Simulation summary

β-HfB2O5 by rev-vdW-DF2 -> computed minimum direct energy gap 4.52 eV
ilmenite FeTiO3 (R-3) by r2SCAN+D3 -> computed minimum direct energy gap 0.18 eV
tetragonal lanthanum copper oxysulfide (LaCuOS) (P4/nmm, no. 129), geometry optimized with r2SCAN by HISS -> computed minimum direct energy gap 3.39 eV; vs expt.: band gap = 3.1 eV
triclinic silver dimolybdate by revPBE+D3 -> computed minimum direct energy gap 1.81 eV; vs expt.: smallest direct gap = 2.71 eV (diffuse reflectance)
monoclinic KYbSiS4 (P21, no. 4), geometry optimized with r2SCAN by CAM-B3LYP -> computed minimum direct energy gap 4.89 eV
Na2SrGeS4 (R3c), on the r2SCAN structure by G0W0@r2SCAN, plus r2SCAN's shift by spin-orbit coupling -> computed minimum direct energy gap 4.68 eV; vs expt.: band gap = 3.8 eV (powder, optical absorption edge)
orthorhombic CsSmCdSe3 (Cmcm, no. 63) by HSEsol (remark: 4f levels left out) -> computed minimum direct energy gap 2.96 eV; vs expt.: band gap = 2.45 eV (single crystal, (001) face)
cubic silicon tetraiodide (SiI4) (Pa-3, no. 205) by r2SCAN+rVV10, corrected for spin-orbit coupling -> computed minimum direct energy gap 2.84 eV